1. NaCl-type HfC: PBEsol mean atomic volume 12 Å³ per atom
2. D022 Al3Nb: r2SCAN mean atomic volume 16 Å³ per atom
3. SnHf2C MAX phase (P63/mmc, hexagonal): SCAN mean atomic volume 17 Å³ per atom
4. MnSiO3 clinopyroxene: BEEF-vdW mean atomic volume 12 Å³ per atom; vs lab value: volume 11.39 Å³/atom (diffraction)
5. C14 Mn2Hf: B3LYP mean atomic volume 18 Å³ per atom; vs lab value: volume 14.79 Å³/atom (diffraction)
6. monoclinic MoO2 (P21/c): rVV10 mean atomic volume 11 Å³ per atom; vs lab value: volume 10.83 Å³/atom (diffraction)
7. 2H-SnS2 (P-3m1): HSEsol mean atomic volume 24 Å³ per atom
8. orthorhombic perovskite HfSrO3 (Pnma, orthorhombic): vdW-DF3-opt2 mean atomic volume 14 Å³ per atom
9. α-quartz-type GaAsO4 (P3121): BLYP mean atomic volume 15 Å³ per atom; vs lab value: volume 13.63 Å³/atom (293 K, diffraction)
10. CeSi (Pnma, orthorhombic): BLYP mean atomic volume 25 Å³ per atom; vs lab value: volume 24.42 Å³/atom (diffraction)
11. perovskite CoKF3 (Pm-3m, cubic): RPBE mean atomic volume 15 Å³ per atom; vs lab value: volume 13.49 Å³/atom (diffraction)
12. CuBa2TeO6 (C2/m, monoclinic): PBEsol mean atomic volume 14 Å³ per atom; vs lab value: CuBa2TeO6 (I4/m): volume 13.50 Å³/atom (diffraction)
13. orthorhombic Ru2Si3: HSE06 mean atomic volume 13 Å³ per atom; vs lab value: volume 13.45 Å³/atom (diffraction)
14. ZrSiS (P4/nmm): PBE mean atomic volume 17 Å³ per atom; vs lab value: volume 16.95 Å³/atom (diffraction)
15. antifluorite Be2B (Fm-3m, cubic): r2SCAN0 mean atomic volume 8 Å³ per atom; vs lab value: volume 8.49 Å³/atom (diffraction)
16. rhombohedral S: PBEsol mean atomic volume 23 Å³ per atom; vs lab value: volume 23.56 Å³/atom (183 K, diffraction)